Calculated properties

C15H14Cl2FNO3 [P-1] | r2SCAN | electronic band gap at the r2SCAN level without SOC 3.45 eV
Cs2LiTlBr6 [Fm-3m] | r2SCAN | electronic band gap at the r2SCAN level without SOC 1.00 eV
C6H9N15O4 [P-1] | r2SCAN | electronic band gap at the r2SCAN level without SOC 1.35 eV
RaAl2Se4 [I422, tetragonal] | r2SCAN | electronic band gap at the r2SCAN level without SOC 3.70 eV
KAgO [I4/mmm, tetragonal] | r2SCAN | electronic band gap at the r2SCAN level without SOC 1.90 eV
CH6N2O3 [Pbcn, orthorhombic] | r2SCAN | electronic band gap at the r2SCAN level without SOC 5.33 eV
KZn2(BO3)Cl2 [R32, rhombohedral] | r2SCAN | electronic band gap at the r2SCAN level without SOC 4.35 eV [expt.: optical gap = 6.39 eV (UV absorption)]
Rb3Ca2Br3Cl4 [Immm, orthorhombic] | r2SCAN | electronic band gap at the r2SCAN level without SOC 5.18 eV
C15H12N4O [P-1, triclinic] | r2SCAN | electronic band gap at the r2SCAN level without SOC 2.47 eV
Li2Si2O5 [Pbcn] | r2SCAN | electronic band gap at the r2SCAN level without SOC 6.12 eV
C15H13N3 [P2_1, monoclinic] | r2SCAN | electronic band gap at the r2SCAN level without SOC 3.80 eV
C14H20N4S [P2_1, monoclinic] | r2SCAN | electronic band gap at the r2SCAN level without SOC 2.18 eV
Rb2PbZnF6 [Fm-3m] | r2SCAN | electronic band gap at the r2SCAN level without SOC 4.47 eV
molybdenum diselenide [P-6m2, hexagonal] | r2SCAN | electronic band gap at the r2SCAN level without SOC 1.09 eV [expt.: MoSe2 (2H, P63/mmc): band gap = 1.08 eV (300 K, photocurrent spectroscopy)]
K2Li2TiS4 [P4_2/mcm, tetragonal] | r2SCAN | electronic band gap at the r2SCAN level without SOC 2.52 eV
CaMg2Ga2N4 [Cm, monoclinic] | r2SCAN | electronic band gap at the r2SCAN level without SOC 2.18 eV
Tl2P2S6 [Immm] | r2SCAN | electronic band gap at the r2SCAN level without SOC 2.02 eV
CrH2C4PO4 [Cmce, orthorhombic] | r2SCAN | electronic band gap at the r2SCAN level without SOC 2.23 eV
TlY3O6 [R-3] | r2SCAN | electronic band gap at the r2SCAN level without SOC 2.74 eV
Sr2MgBiSb [Cmc2_1, orthorhombic] | r2SCAN | electronic band gap at the r2SCAN level without SOC 1.04 eV
Cu2InAlS4 [I-42m] | r2SCAN | electronic band gap at the r2SCAN level without SOC 0.89 eV
KIBrF [R3m, rhombohedral] | r2SCAN | electronic band gap at the r2SCAN level without SOC 1.81 eV
C14H14CdO8 [P-1, triclinic] | r2SCAN | electronic band gap at the r2SCAN level without SOC 3.19 eV
K3Hg(NO2)4(NO3) [Pnma, orthorhombic] | r2SCAN | electronic band gap at the r2SCAN level without SOC 2.89 eV
Ba3MoO6 [C2/m, monoclinic] | r2SCAN | electronic band gap at the r2SCAN level without SOC 2.36 eV
hawleyite (cadmium(II) sulfide) | r2SCAN | electronic band gap at the r2SCAN level without SOC 1.54 eV [expt.: band gap = 2.4 eV (sphalerite)]
C19H18OS [P-1, triclinic] | r2SCAN | electronic band gap at the r2SCAN level without SOC 2.47 eV
TlAgBaF6 [P312] | r2SCAN | electronic band gap at the r2SCAN level without SOC 1.81 eV
monoclinic Bi5O7I | r2SCAN | electronic band gap at the r2SCAN level without SOC 3.16 eV [expt.: Bi5O7I (orthorhombic, Ibca): band gap = 2.59 eV (powder, UV-Vis diffuse reflectance)]
RaTl2Po2 [R-3m, rhombohedral] | r2SCAN | electronic band gap at the r2SCAN level without SOC 1.53 eV
SrMgCdBr6 [P-31c] | r2SCAN | electronic band gap at the r2SCAN level without SOC 4.12 eV
KAuBr2 [R-3m, rhombohedral] | r2SCAN | electronic band gap at the r2SCAN level without SOC 3.55 eV